{"compound": "tetragonal Al2Co4WTi", "space_group": "P4/mmm", "system": "2 + 2 superlattice", "method": "PW91", "net spin moment [μB/atom]": 0.5}
{"compound": "Fe2PdNi", "space_group": "P4/mmm", "method": "DFT-PBEsol", "net spin moment [μB/atom]": 1.6}
{"compound": "hcp cobalt", "space_group": "P6_3/mmc", "method": "DFT-r2SCAN", "net spin moment [μB/atom]": 1.7, "lab value": "saturation moment per atom = 1.72 μB (from saturation magnetisation)"}
{"compound": "YFeNi3Pt", "space_group": "P-6m2", "method": "DFT-PBEsol", "net spin moment [μB/atom]": 0.6}
{"compound": "orthorhombic CoPdSi2", "space_group": "Pmmn", "method": "DFT-PBEsol", "net spin moment [μB/atom]": 0.1}
{"compound": "tetragonal VHfO4", "space_group": "P-42_1m", "system": "2 + 2 superlattice", "method": "DFT-r2SCAN", "net spin moment [μB/atom]": 0.2}
{"compound": "SrCaScReO6", "space_group": "F-43m", "system": "1 + 1 superlattice", "method": "DFT-r2SCAN", "remark": "doubtful", "net spin moment [μB/atom]": 0.2}
{"compound": "FePt2Ni", "space_group": "P4/mmm", "method": "DFT-PBE", "net spin moment [μB/atom]": 1.2}
{"compound": "orthorhombic CoFeB2", "space_group": "Amm2", "method": "PW91", "net spin moment [μB/atom]": 0.2}
{"compound": "FeMnB2", "space_group": "Pmn21", "method": "RPBE", "net spin moment [μB/atom]": 0.8, "lab value": "FeMnB2 (alloy, Pnma): saturation moment per atom = 0.6816 μB (magnetometry)"}
{"compound": "rhombohedral PdCo", "space_group": "R-3m", "system": "1 + 1 superlattice", "method": "DFT-PBE", "net spin moment [μB/atom]": 1.1, "lab value": "PdCo (Fm-3m): saturation moment per atom = 1.16 μB (extrapolated to 0 K and infinite field, magnetic induction)"}
{"compound": "VTe2", "system": "sheet, two layers, turned 180°, Te over V", "method": "DFT (LDA)", "net spin moment [μB/atom]": 0.2}
{"compound": "orthorhombic Cr4CN3", "space_group": "Cmmm", "method": "revTPSS", "remark": "not the ground state", "net spin moment [μB/atom]": 1.0}
{"compound": "La2MnCoGe2", "space_group": "P-4m2", "method": "DFT-PBEsol", "remark": "doubtful", "net spin moment [μB/atom]": 0.2}
{"compound": "tetragonal Co2CuMgN", "space_group": "P4/mmm", "system": "2 + 2 superlattice", "method": "DFT-PBE", "remark": "doubtful: the cell may not be fully relaxed", "net spin moment [μB/atom]": 0.4}
{"compound": "CoNiCu", "space_group": "P3m1", "method": "WC", "net spin moment [μB/atom]": 0.7}